Compound & Space group & Theory & Result & experiment \\
\hline
ordered NiGe0.5Si0.5 & P21, monoclinic & MACE-MPA-0 (machine-learned potential) & shear modulus (Hill average) 44.60 GPa; Young's modulus (Hill average) 122.2 GPa; Poisson's ratio (Hill average) 0.370; longitudinal speed of sound in a polycrystal 5.372 km/s; transverse speed of sound in a polycrystal 2.442 km/s; elastic Debye temperature 356.9 K & - \\
Zn4SO3 & P-43m, cubic & PBEsol+D3 & shear modulus (Hill average) 39.63 GPa; Young's modulus (Hill average) 108.4 GPa; energy of mixing from ZnO and ZnS in the F-43m structure 74.73 meV/atom; Poisson's ratio (Hill average) 0.368; longitudinal speed of sound in a polycrystal 5.950 km/s; transverse speed of sound in a polycrystal 2.722 km/s & - \\
Sb2SeTe2 & C2/m, monoclinic & PET-MAD-S 1.6+D3(BJ) (machine-learned potential) & shear modulus (Hill average) 17.77 GPa; Young's modulus (Hill average) 44.68 GPa; Poisson's ratio (Hill average) 0.257; longitudinal speed of sound in a polycrystal 2.955 km/s; transverse speed of sound in a polycrystal 1.690 km/s; elastic Debye temperature 178.3 K & - \\
FeCoNi2 & P4mm, tetragonal & MEAM (force field) & shear modulus (Hill average) 74.17 GPa; Young's modulus (Hill average) 197.1 GPa; elastic constant C11 348.4 GPa; elastic constant C12 82.88 GPa; elastic constant C13 147.3 GPa; elastic constant C33 274.8 GPa & - \\
NaGaSiGeO6 & C2, monoclinic & MACE-MPA-0 (machine-learned potential) & shear modulus (Hill average) 53.65 GPa; Young's modulus (Hill average) 136.8 GPa; highest zone-centre vibration of the computed cell 954.6 cm⁻¹; energy of mixing from NaGaSi2O6 and NaGaGe2O6 in the C2/c structure 2.888 meV/atom; Poisson's ratio (Hill average) 0.275; longitudinal speed of sound in a polycrystal 6.424 km/s & - \\
RbAuIBr2 & P-1, triclinic & DFT (PBEsol) & shear modulus (Hill average) 5.03 GPa; Young's modulus (Hill average) 13.49 GPa; highest zone-centre vibration of the computed cell 235.1 cm⁻¹; energy of mixing from RbAuI3 and RbAuBr3 in the C2/m structure -1.315 meV/atom; Poisson's ratio (Hill average) 0.342; longitudinal speed of sound in a polycrystal 1.960 km/s & - \\
rock-salt hafnium(III) nitride & - & PET-OMat-S (machine-learned potential) & shear modulus (Hill average) 135.2 GPa; Young's modulus (Hill average) 344.7 GPa; elastic constant C11 522.2 GPa; elastic constant C12 120.9 GPa; elastic constant C44 103.4 GPa; Poisson's ratio (Hill average) 0.274 & shear modulus 202 GPa (cubic), Young's modulus 420 GPa (ceramic, 298 K, 5% porosity), C11 679 GPa (295 K, neutron scattering), C12 119 GPa (295 K, neutron scattering), C44 150 GPa (295 K, neutron scattering), Poisson's ratio 0.25 (cubic) \\
Y2ScIn3Al2N8 & Pm & PET-MAD-S 1.6 (machine-learned potential) & shear modulus (Hill average) 99.69 GPa; Young's modulus (Hill average) 254.8 GPa; highest zone-centre vibration of the computed cell 668.2 cm⁻¹; energy of mixing from YSc2AlN4 and YIn2AlN4 in the R3m structure 11.13 meV/atom; Poisson's ratio (Hill average) 0.278; longitudinal speed of sound in a polycrystal 7.094 km/s & - \\
Mg6SiSnGe & Imm2, orthorhombic & PET-OMat-S (machine-learned potential) & shear modulus (Hill average) 32.64 GPa; Young's modulus (Hill average) 77.85 GPa; highest zone-centre vibration of the computed cell 285.6 cm⁻¹; energy of mixing from Mg6SiGe2 and Mg6SiSn2 in the Immm structure 7.038 meV/atom; Poisson's ratio (Hill average) 0.193; longitudinal speed of sound in a polycrystal 5.430 km/s & - \\
Hg3Bi2S2Cl8 & C2/m & rVV10 & shear modulus (Hill average) 10.40 GPa; Young's modulus (Hill average) 28.11 GPa; Poisson's ratio (Hill average) 0.351 & - \\
ordered Mg2Al0.5In0.5B6 & Immm, orthorhombic & PET-OMAD-S (machine-learned potential) & shear modulus (Hill average) 82.58 GPa; Young's modulus (Hill average) 212.1 GPa; highest zone-centre vibration of the computed cell 828.5 cm⁻¹; energy of mixing from Mg2AlB6 and Mg2InB6 in the P6/mmm structure 25.60 meV/atom; Poisson's ratio (Hill average) 0.284; longitudinal speed of sound in a polycrystal 8.772 km/s & - \\
Hf3W3C5 & Cm, monoclinic & PET-OMat-S (machine-learned potential) & shear modulus (Hill average) 160.0 GPa; Young's modulus (Hill average) 389.0 GPa; Poisson's ratio (Hill average) 0.216 & - \\
Ru4CuAg3 & R-3m, rhombohedral & PET-OMAD-S (machine-learned potential) & shear modulus (Hill average) 66.48 GPa; Young's modulus (Hill average) 180.3 GPa; elastic constant C11 339.6 GPa; elastic constant C12 216.2 GPa; elastic constant C13 118.4 GPa; elastic constant C33 314.8 GPa & - \\
BaAl2P2 & P63/mmc & MACE-MPA-0 (machine-learned potential) & shear modulus (Hill average) 40.68 GPa; Young's modulus (Hill average) 101.5 GPa; elastic constant C11 113.3 GPa; elastic constant C12 41.85 GPa; elastic constant C13 42.48 GPa; elastic constant C33 122.6 GPa & - \\
Cd6Se2STe3 & P31m, trigonal & PET-OMat-S (machine-learned potential) & shear modulus (Hill average) 13.62 GPa; Young's modulus (Hill average) 36.66 GPa; highest zone-centre vibration of the computed cell 244.2 cm⁻¹; energy of mixing from Cd2STe and Cd2SeTe in the P3m1 structure -0.991 meV/atom; Poisson's ratio (Hill average) 0.346; longitudinal speed of sound in a polycrystal 3.294 km/s & - \\
ordered YTa0.5Nb0.5O4 & C2, monoclinic & SevenNet-l3i5 (machine-learned potential) & shear modulus (Hill average) 59.61 GPa; Young's modulus (Hill average) 156.4 GPa; highest zone-centre vibration of the computed cell 786.1 cm⁻¹; energy of mixing from YNbO4 and YTaO4 in the C2/c structure 0.364 meV/atom; Poisson's ratio (Hill average) 0.312; longitudinal speed of sound in a polycrystal 5.876 km/s & - \\